Calculations on rock-salt RbCl (#225) (at a pressure of 1 GPa) with PET-OMAD-S (machine-learned potential) yield a mean atomic volume of 33.2 A^3/atom. When RbCl (Fm-3m) at ambient pressure is measured, the volume is 35.63 Å³/atom (diffraction).